First-principles data

Compound & Symmetry & System & experimental value & Functional & Remark & Result \\
\hline
Ge2Si2C & Imm2, No. 44 & B incorporated on the Si sublattice (B_Si) (site 1 of 4), on 1 of 20 sublattice sites & - & LDA & - & DOS near E_F (about ±0.4 eV) 0.102 states/eV per atom \\
Zn6Ti(0001) slab & R-3m, No. 166 & 13.8 Å thick & - & BEEF-vdW & - & WF 4.15 eV \\
SnAg2Sb & P2_1/m, No. 11 & neutral vacancy on the Ag sublattice (V_Ag) (site 2 of 2), 32-atom host supercell & - & HSE06 & - & DOS near E_F (about ±0.4 eV) 0.319 states/eV per atom \\
Au3AgO4 & P-1, No. 2 & - & - & r2SCAN & - & DOS near E_F (about ±0.4 eV) 0.254 states/eV per atom; AuO–AgO mixing energy (C2/c endmembers as reference) -19.02 meV per atom \\
SnMn2Sr2O8(1 1 0) slab & C2/m, No. 12 & 15.5 Å thick & - & HISS & - & conduction band minimum below the vacuum level 3.01 eV \\
orthorhombic CuGeO3 & Pmma & - & band gap 3.5 eV (orthorhombic chain germanate, optical absorption) & LDA & not the ground state; doubtful: the moment doesn't fit the electron count, so bands are partly filled on this k-mesh & calculated HOMO-LUMO gap 0.000 eV; calculated largest gap near E_F 0.293 eV \\
AgPt4Te8 & I-4m2, No. 119 & Cl incorporated on the Te sublattice (Cl_Te) (4-fold site), on 1 of 16 sublattice sites & - & PBEsol & - & substitution energy 0.14 eV \\
IrSrSi(0 0 1) slab & P2_13, No. 198 & 6.4 Å thick & - & LDA & doubtful: it includes the strain energy of another functional's geometry & surface formation energy 1.52 J m-2 \\
NbTiCN(1 1 0) slab & C2/m, No. 12 & 7.8 Å thick & - & r2SCAN+rVV10 & - & DOS near E_F (about ±0.2 eV) 0.370 states/eV per atom \\
Mn3N2 & P4/mmm, No. 123 & Zn incorporated on the Mn sublattice (Zn_Mn) (5-fold site), on 1 of 24 sublattice sites & - & r2SCAN+rVV10 & - & DOS near E_F (about ±0.4 eV) 0.290 states/eV per atom; near-E_F spin polarization 0.87 %; cell spin magnetic moment 4.335 μB; largest atomic spin magnetic moment 3.600 μB \\
Ga2BaGe2(1 0 0) slab & I4/mmm, No. 139 & 8.9 Å thick & - & WC & - & calculated energy gap 0.00 eV \\
CoAgF4 & P2/m, No. 10 & Rh incorporated on the Co sublattice (Rh_Co), on 1 of 4 sublattice sites & - & PBEsol & doubtful & substitution energy 0.91 eV \\
Ga4GeSb2Te & I-42m, No. 121 & - & - & r2SCAN & - & volume per atom 27.7 Å³/atom \\
ZrTeS4 & P2/m, No. 10 & sheet, number of layers: 3 & - & rVV10 & doubtful & harmonic mean of the directional hole effective masses 0.187 m_0 \\
Pb3O4 & Pbam, No. 55 & Ga incorporated on the Pb sublattice (Ga_Pb) (site 2 of 2), on 1 of 12 sublattice sites & - & r2SCAN & - & lattice parameter a 7.091 Å; b-axis length 9.900 Å; unit cell dimension c 3.479 Å; average distance from the dopant site to its 6 nearest neighbors 2.320 Å; relative change in mean atomic volume 2.281 % \\
AgHg2InS4 & Cm & - & - & LDA & - & calculated energy gap 0.00 eV \\
Mo4V(0001) slab & R-3m, No. 166 & 17.9 Å thick & - & r2SCAN & - & WF 3.91 eV \\
VMo2WTe8 & P3m1, No. 156 & - & - & HSE06 & - & calculated largest gap near E_F 0.466 eV; calculated HOMO-LUMO gap 0.466 eV; largest atomic spin magnetic moment 1.487 μB \\
ordered In0.5Ga0.5S0.25Te0.75(11-20) slab & R3m, No. 160 & 6.2 Å thick & - & AM05 & - & ionization energy 4.56 eV \\
Zn4STe3 & P1 & - & - & OFR2 & - & calculated largest gap near E_F 0.970 eV; calculated HOMO-LUMO gap 0.970 eV \\
Sc8As3Te4S & R-3m, No. 166 & neutral As antisite on the Sc site (As_Sc) (next to 2 As, 1 S and 3 Te), 32-atom cell, μ_i = μ_i(pure element) & - & HSE06 & doubtful: it includes the strain energy of another functional's geometry & defect formation enthalpy ΔH_f 3.15 eV \\
MgYbGa4 & P-6m2 & (11-20) surface, 10.9 Å film & - & r2SCAN & - & WF 4.06 eV \\
pyrite-type PbO2 & Pa-3, No. 205 & Se incorporated on the Pb sublattice (Se_Pb), on 1 of 8 sublattice sites & - & r2SCAN & doubtful & substitution energy 2.14 eV \\
SbS2 & - & Se incorporated on the S sublattice (Se_S) (next to 1 Sb) in a sheet, on 1 of 20 sublattice sites & - & LDA & doubtful: the cells may differ in a second way, such as a distortion that only some of them made, so their differences needn't come from the stated change & ionization energy 5.17 eV \\